Simulation summary

Compound, Symmetry, Theory, Result, expt.
1T-FeI2, -, rVV10, local spin moment on Fe 3.36 μ_B, ordered moment = 3.7 μB (for Fe)
KFeO2, Pbca, HSE06+D3, local spin moment on Fe 3.71 μ_B, "ordered moment = 3.91 μB (for Fe, neutron powder diffraction)"
Fe2Mo3O8, P63mc, PBEsol, local spin moment on Fe 3.23 μ_B; local spin moment on Mo 0.06 μ_B, "ordered moment = 4.6 μB (for Fe, 4.2 K, neutron powder diffraction)"
brownmillerite Ca2Fe2O5, -, r2SCAN0, local spin moment on Fe 4.02 μ_B, "ordered moment = 4.5 μB (for Fe, 4.2 K)"
FeGe2, I4/mcm, rev-vdW-DF2, local spin moment on Fe 1.36 μ_B, "ordered moment = 1.2 μB (tetragonal Al2Cu type, for Fe)"
FePS3, C2/m, PBE+U, local spin moment on Fe 3.50 μ_B, "ordered moment = 4.52 μB (monoclinic layered, single crystal, for Fe, 2 K, single-crystal neutron diffraction)"
LaFe4Sb12, Im-3, rev-vdW-DF2, local spin moment on Fe 0.29 μ_B, -
orthorhombic LaFeO3, Pnma, PBE+U, local spin moment on Fe 3.83 μ_B, "ordered moment = 4.4 μB (for Fe, at 110 K, by neutron diffraction, on a polycrystal)"